Q: What does GFN1-xTB (tight binding) give for 2H-SiC [P63mc] (+3% biaxial strain in the (0001) plane, other dimensions held)?
A: The energy relative to the unstrained cell is 30.82 meV/atom and the mean in-plane stress, positive in tension is 13.65 GPa.

Q: What does DFT (PBEsol) give for lithium hydrogen difluoride [I4/mcm]?
A: The volume is 7.7 Å³/atom.

Q: What does PET-OMat-S (machine-learned potential) give for zinc-blende aluminium arsenide?
A: The volume is 23.6 Å³/atom.
Experimentally, it has a volume of 22.67 Å³/atom (diffraction).

Task: estimate the DFT (PBEsol) result for ordered YSc₀.₅Ga₀.₅N₂ [R-3m].
Answer: elastic Debye temperature 550.5 K

Q: What does SevenNet-0 (machine-learned potential) give for MgAuSn intermetallic [P6₃mc]?
A: The bulk modulus is 55 GPa.

Task: estimate the DFT (PBE) result for zinc-blende ZnS (+3% biaxial strain in (001), no Poisson relaxation).
Answer: hole mass (harmonic mean over directions) 0.361 m_e, energy relative to the unstrained cell 16.41 meV/atom and mean in-plane stress, positive in tension 4.057 GPa
Experiment gives unstrained ZnS (zincblende, F-43m) a hole mass of 0.59 m_e (300 K).

Task: estimate the DFT (PBEsol) result for CaGa₂ intermetallic [R-3m] (remark: doubtful).
Answer: Drude plasma energy (in the basal plane) 6.419 eV

Task: estimate the DFT (PBEsol) result for Ta₃TiC₄ (tantalum titanium carbide) [I4/mmm].
Answer: resistivity at 300 K 14.6 μΩ cm